When TiK2As2 in Ibam is calculated with DFT-PBE, the G_H is 8.95 GPa, the Young's modulus (Voigt–Reuss–Hill average) is 23.59 GPa, the Poisson's ratio (Voigt–Reuss–Hill average) is 0.318, the polycrystalline P-wave velocity is 3.431 km s⁻¹ and the aggregate shear-wave velocity V_S is 1.772 km s⁻¹.
We ran PET-OMAD-S (machine-learned potential) on magnesium phosphide (Mg3P2) in P-3m1 and found that its G_H is 27.96 GPa, its Young's modulus (Voigt–Reuss–Hill average) is 72.90 GPa, its C11 is 113.4 GPa, its C12 is 52.68 GPa, its C13 is 33.74 GPa and its C33 is 96.10 GPa.
When Ni3PtFe4 in P4/mmm is calculated with PET-OMat-S (machine-learned potential), the G_H is 87.27 GPa, the Young's modulus (Voigt–Reuss–Hill average) is 223.3 GPa, the C11 is 214.3 GPa, the C12 is 131.7 GPa, the C13 is 139.0 GPa and the C33 is 288.4 GPa.
We ran PET-MAD-S 1.6+D3(BJ) (machine-learned potential) on Sb2Te3 in Pnma and found that its G_H is 9.08 GPa, its Young's modulus (Voigt–Reuss–Hill average) is 23.83 GPa and its Poisson's ratio (Voigt–Reuss–Hill average) is 0.311. In the lab, Sb2Te3 (R-3m) shows a shear modulus of 18 GPa (polycrystal, 300 K, resonant ultrasound) and a Young's modulus of 45 GPa (polycrystal, 300 K, resonant ultrasound).
We ran GFN1-xTB (tight binding) on Al2Ga4P3As3 in P3m1 and found that its G_H is 31.48 GPa, its Young's modulus (Voigt–Reuss–Hill average) is 80.11 GPa, its C11 is 107.5 GPa, its C12 is 41.94 GPa, its C13 is 25.64 GPa and its C33 is 126.4 GPa.
We ran MACE-MPA-0 (machine-learned potential) on PbSi2N4 in Cc and found that its G_H is 62.13 GPa and its Young's modulus (Voigt–Reuss–Hill average) is 165.2 GPa.
When AsSbSe2Te in R3m is calculated with DFT (LDA), the G_H is 32.17 GPa, the Young's modulus (Voigt–Reuss–Hill average) is 79.87 GPa, the C11 is 105.7 GPa, the C12 is 31.74 GPa and the C13 is 34.30 GPa.
When PtTiS2Se2 in P2/m is calculated with rev-vdW-DF2, the G_H is 21.68 GPa and the Young's modulus (Voigt–Reuss–Hill average) is 54.74 GPa.
We ran SevenNet-0 (machine-learned potential) on Pb2OF5 in C2/m and found that its G_H is 15.69 GPa, its Young's modulus (Voigt–Reuss–Hill average) is 41.16 GPa, its Poisson's ratio (Voigt–Reuss–Hill average) is 0.311, its polycrystalline P-wave velocity is 2.989 km s⁻¹, its aggregate shear-wave velocity V_S is 1.564 km s⁻¹ and its Debye temperature derived from elastic moduli is 202.6 K.
We ran PET-MAD-S 1.6 (machine-learned potential) on Ga5In3N4As4 in P3m1 and found that its G_H is 35.26 GPa, its Young's modulus (Voigt–Reuss–Hill average) is 93.36 GPa, its C11 is 122.7 GPa, its C12 is 61.69 GPa, its C13 is 65.41 GPa and its C33 is 175.8 GPa.
When ordered OsGe0.25Si0.75 in R3 is calculated with PET-OMat-S (machine-learned potential), the G_H is 68.10 GPa, the Young's modulus (Voigt–Reuss–Hill average) is 183.4 GPa, the C11 is 345.4 GPa, the C12 is 150.7 GPa, the C13 is 109.7 GPa and the C33 is 364.9 GPa.
We ran GFN1-xTB (tight binding) on CSi9 in I-4m2 and found that its G_H is 52.25 GPa, its Young's modulus (Voigt–Reuss–Hill average) is 134.1 GPa, its C11 is 185.6 GPa, its C12 is 51.97 GPa, its C13 is 76.27 GPa and its C33 is 148.1 GPa.
When AlGaInN3 in Cm is calculated with PET-MAD-S 1.6 (machine-learned potential), the G_H is 95.08 GPa and the Young's modulus (Voigt–Reuss–Hill average) is 242.3 GPa.
When Y6ScInN8 in C2/m is calculated with SevenNet-0 (machine-learned potential), the G_H is 82.54 GPa, the Young's modulus (Voigt–Reuss–Hill average) is 210.6 GPa, the Poisson's ratio (Voigt–Reuss–Hill average) is 0.276, the polycrystalline P-wave velocity is 6.742 km s⁻¹, the aggregate shear-wave velocity V_S is 3.750 km s⁻¹ and the Debye temperature derived from elastic moduli is 513.0 K.
When TaVN2 in P-6m2 is calculated with PET-OMAD-S (machine-learned potential), the G_H is 216.9 GPa, the Young's modulus (Voigt–Reuss–Hill average) is 527.8 GPa, the C11 is 577.1 GPa, the C12 is 156.6 GPa, the C13 is 147.9 GPa and the C33 is 752.8 GPa.
When Hg6SSe2Te3 in P3m1 is calculated with PET-OMat-S (machine-learned potential), the G_H is 13.40 GPa, the Young's modulus (Voigt–Reuss–Hill average) is 35.82 GPa, the C11 is 58.39 GPa, the C12 is 26.22 GPa, the C13 is 23.72 GPa and the C33 is 64.30 GPa.
When Mg3Bi in Pm-3m is calculated with PET-OMAD-S (machine-learned potential), the G_H is 13.64 GPa, the Young's modulus (Voigt–Reuss–Hill average) is 37.07 GPa, the C11 is 63.21 GPa, the C12 is 34.04 GPa, the C44 is 13.05 GPa and the Poisson's ratio (Voigt–Reuss–Hill average) is 0.359.
We ran rigid-ion Morse (force field) on cubic strontium titanate in Pm-3m and found that its G_H is 96.33 GPa, its Young's modulus (Voigt–Reuss–Hill average) is 242.8 GPa, its C11 is 255.1 GPa, its C12 is 125.9 GPa, its C44 is 125.9 GPa and its Poisson's ratio (Voigt–Reuss–Hill average) is 0.261. In the lab, it shows a shear modulus of 117 GPa (cubic perovskite), a Young's modulus of 267 GPa, a C11 of 318 GPa (single crystal), a C12 of 102.5 GPa (cubic, single crystal), a C44 of 121.5 GPa (cubic, single crystal, 298 K, adiabatic) and a Poisson's ratio of 0.23.
When Al4NPAs2 in R3m is calculated with PET-OMat-S (machine-learned potential), the G_H is 31.70 GPa, the Young's modulus (Voigt–Reuss–Hill average) is 84.09 GPa, the C11 is 111.9 GPa, the C12 is 70.66 GPa, the C13 is 45.89 GPa and the C33 is 184.8 GPa.
We ran PET-OMat-S (machine-learned potential) on V2FeAuO7 in C2 and found that its G_H is 38.10 GPa and its Young's modulus (Voigt–Reuss–Hill average) is 97.76 GPa.
We ran MACE-MPA-0 (machine-learned potential) on BaTaO3 in Pm-3m and found that its G_H is 72.08 GPa, its Young's modulus (Voigt–Reuss–Hill average) is 188.4 GPa, its C11 is 297.0 GPa, its C12 is 95.17 GPa, its C44 is 57.40 GPa and its Poisson's ratio (Voigt–Reuss–Hill average) is 0.307.
When Ru3Te5Se in Cm is calculated with PET-OMat-S (machine-learned potential), the G_H is 45.38 GPa, the Young's modulus (Voigt–Reuss–Hill average) is 116.7 GPa, the Poisson's ratio (Voigt–Reuss–Hill average) is 0.286, the polycrystalline P-wave velocity is 4.339 km s⁻¹, the aggregate shear-wave velocity V_S is 2.374 km s⁻¹ and the Debye temperature derived from elastic moduli is 275.6 K.
We ran DFT-PBE on wurtzite SiGe in P63mc and found that its G_H is 55.94 GPa, its Young's modulus (Voigt–Reuss–Hill average) is 133.9 GPa, its Poisson's ratio (Voigt–Reuss–Hill average) is 0.197, its estimated Vickers hardness (empirical correlation) is 8.447 GPa and its polycrystalline P-wave velocity is 6.257 km s⁻¹.
When zirconium germanate (ZrGeO4) in Pmn21 is calculated with rigid-ion Morse (force field), the G_H is 120.7 GPa, the Young's modulus (Voigt–Reuss–Hill average) is 315.2 GPa, the Poisson's ratio (Voigt–Reuss–Hill average) is 0.305, the polycrystalline P-wave velocity is 8.699 km s⁻¹, the aggregate shear-wave velocity V_S is 4.606 km s⁻¹ and the Debye temperature derived from elastic moduli is 687.5 K.